Task: estimate the DFT-PBEsol result for L10 iron platinum [P4/mmm] (remark: in its own antiferromagnetic order).
Answer: net magnetization 0.00 μB per atom
In experiments on it, the net moment is 1.7 μB/atom.

Q: What does DFT (LDA) give for Nd2Zr2O7 [Fd-3m]?
A: The longitudinal velocity of sound is 6.92 km/s, the shear sound velocity is 3.83 km/s and the Debye temp. is 535 K.
Measurements on Nd2Zr2O7 (Fd-3m) find a Debye temperature of 514 K (pyrochlore, powder, calorimetric, heat capacity).

Q: What does revPBE give for γ-silicon nitride [Fd$\bar{3}$m]?
A: The longitudinal velocity of sound is 12.5 km/s, the shear sound velocity is 7.89 km/s and the Debye temp. is 1250 K.
Measurements on Si3N4 (Fd-3m) find a longitudinal speed of sound of 12.55 km/s (cubic spinel (gamma), ceramic, Brillouin scattering) and a transverse speed of sound of 7.84 km/s (cubic spinel (gamma), ceramic, Brillouin scattering). Measurements on Si3N4 (phase not stated) find a Debye temperature of 1150 K.

Q: What does r2SCAN0 give for CdSc2S4 [Fd-3m]?
A: The unit-cell parameter a is 10.751 Å.
As measured, it has a = 10.733 Å (spinel).

Task: estimate the revPBE result for monoclinic Gd(NO$_3$)(OH)$_2$ [P2$_1$] (remark: it relaxed far from the starting structure).
Answer: m$_{spin}$(Gd) 6.85 Bohr magnetons

Task: estimate the revPBE result for Hg3AsS4Cl [P63mc] (remark: it relaxed far from the starting structure).
Answer: calculated band-gap energy 1.99 eV
Measurements on it find an optical gap of 2.41 eV (taken as an indirect gap, at room temperature, from a Tauc plot of absorption, on a single crystal).

Q: What does DFT-PBE give for rock-salt rubidium fluoride [Fm$\bar{3}$m]?
A: The static dielectric constant κ is 7.5.
Measurements on it find a static permittivity of 6.5 (NaCl structure, 300 K, 500 Hz to 20 MHz).

Q: What does vdW-DF3-opt2 give for rhombohedral CsYTe$_3$O$_8$ [R$\bar{3}$]?
A: The cell volume per atom is 17.2 Å³/atom.
In the lab, CsYTe3O8 (R-3) shows a volume of 17.48 Å³/atom (298 K, diffraction).

Task: estimate the hybrid DFT (HSE06) result for BaCrO4 [Pnma] (on the r2SCAN structure).
Answer: calculated band-gap energy 4.39 eV
As measured, it has a band gap of 2.6 eV.

Q: What does optB86b-vdW give for WCl4 [C2/m]?
A: The enthalpy of formation is -1.06 eV per atom.
Experiment gives it a formation enthalpy of -443.1 kJ/mol (298 K).

Q: What does revPBE+D3 give for 2H-tungsten diselenide (remark: the highest of several in any direction)?
A: The long-wavelength LO phonon frequency ω$_{LO}$ is 307 cm⁻¹.

Q: What does PBE0 give for monoclinic zirconium trisulfide [P2$_1$/m]?
A: The unit-cell parameter a is 5.172 Å, the b is 3.633 Å, the unit-cell parameter c is 9.701 Å and the angle between the a and c axes is 96.67 degrees.
As measured, it has a = 5.134, b = 3.636, c = 9.003 Å (powder XRD, on the paper's own axes).

Task: estimate the r2SCAN+D3 result for filled skutterudite LaFe$_4$Sb$_{12}$.
Answer: enthalpy of formation -0.17 eV per atom

Task: estimate the B3LYP result for tetragonal thallium gallium telluride [I4/mcm].
Answer: cell volume per atom 35.3 Å³/atom
Measurements on it find a volume of 30.48 Å³/atom (diffraction).

Task: estimate the PBE0 result for orthorhombic BaY$_2$ZnO$_5$ [Pnma].
Answer: ε$_∞$ 3.96

Q: What does r2SCAN+D4 give for orthorhombic Li$_2$Mo$_2$O$_5$(SeO$_3$)$_2$ [Pmn2$_1$]?
A: The cell volume per atom is 12.8 Å³/atom.

Task: estimate the DFT (LDA) result for KVO3 [Pbcm].
Answer: cell volume per atom 14.4 Å³/atom
Experimentally, it has a volume of 15.87 Å³/atom (diffraction).

Task: estimate the DFT-PBEsol result for tetragonal cerium dicarbide.
Answer: enthalpy of formation -0.12 eV per atom
In experiments on CeC2 (I4/mmm), the formation enthalpy is -97.1 kJ/mol (tetragonal, 298 K).

Task: estimate the revPBE result for scheelite-type calcium molybdate [I4$_1$/a].
Answer: shear modulus (isotropic average) 29.2 GPa, tensile modulus (isotropic) 75.9 GPa, aggregate Poisson's ratio 0.300, elastic stiffness constant C$_{11}$ 114 GPa, elastic stiffness constant C$_{12}$ 41.0 GPa and elastic stiffness constant C$_{13}$ 41.6 GPa
In experiments on it, the shear modulus is 39.9 GPa (powellite, single crystal, 298 K, isotropic average), the Young's modulus is 103 GPa, the Poisson's ratio is 0.291 (293 K, Hill average from single-crystal elastic constants), the C11 is 144.7 GPa (tetragonal, single crystal, 298 K), the C12 is 64.8 GPa (single crystal, 293 K) and the C13 is 47 GPa (powellite, single crystal, 298 K).

Task: estimate the HSE06+D3 result for tetragonal RhSn$_2$ [I4/mcm].
Answer: cell volume per atom 18.5 Å³/atom
In experiments on it, the volume is 19.37 Å³/atom (diffraction).

Task: estimate the vdW-DF3-opt2 result for orthorhombic Rh$_2$Si [Pnma].
Answer: unit-cell parameter a 5.428 Å, b 3.943 Å and unit-cell parameter c 7.411 Å
Experiment gives it a = 5.41, b = 3.93, c = 7.38 Å (X-ray diffraction, on the paper's own axes).

Q: What does rVV10 give for monoclinic chromium tetraphosphide [C2/c] (remark: in its own antiferromagnetic order)?
A: The net magnetization is 0.00 μB per atom.

Q: What does optB88-vdW give for orthorhombic perovskite neodymium gallate?
A: The enthalpy of formation is -2.88 eV per atom.

Task: estimate the evGW0 result for K2NiF4-type Ba$_2$ZrS$_4$ (structure from r2SCAN with the rVV10 vdW correction).
Answer: calculated direct gap E$_g$^dir 2.13 eV